First-principles data

* K4SeS (P4/mmm): r²SCAN volume 35.8 Å³/atom
* diamond cubic silicon: SevenNet-l3i5 (machine-learned potential) volume 20.4 Å³/atom; vs measured: volume = 20.02 Å³/atom (298 K, diffraction)